SiO<sub>2</sub> (I-4, tetragonal)
functional: r2SCAN+D3(BJ)
remark: without LO-TO splitting
top optical phonon: 1186 cm⁻¹
lab value: SiO2 (P42/mnm): highest zone-centre phonon 966.2 cm⁻¹ (Raman)

Rb6OTe2 (P-3m1), on the lattice of Cs6OTe2
functional: PBEsol+D4
remark: without LO-TO splitting
top optical phonon: 238 cm⁻¹

RhPdO2 (R-3m)
functional: r²SCAN
remark: without LO-TO splitting
top optical phonon: 676 cm⁻¹
lab value: highest zone-centre phonon 664 cm⁻¹ (delafossite, A1g, highest of Raman-active modes only, Raman scattering)

WV<sub>4</sub>Zr (F-43m, cubic)
functional: HSE
remark: without LO-TO splitting
top optical phonon: 316 cm⁻¹

In4AlN2As3 (R3m)
functional: GGA-PBEsol
remark: without LO-TO splitting
top optical phonon: 514 cm⁻¹

β-Ag<sub>2</sub>Se
functional: r²SCAN
remark: without LO-TO splitting
top optical phonon: 174 cm⁻¹

Zn<sub>2</sub>AgPd (Fm-3m, cubic)
functional: GGA-PBEsol
remark: without LO-TO splitting
top optical phonon: 180 cm⁻¹

Hg3ZnSe3Te (Pm)
functional: PET-OMat-S (machine-learned potential)
remark: without LO-TO splitting
top optical phonon: 195 cm⁻¹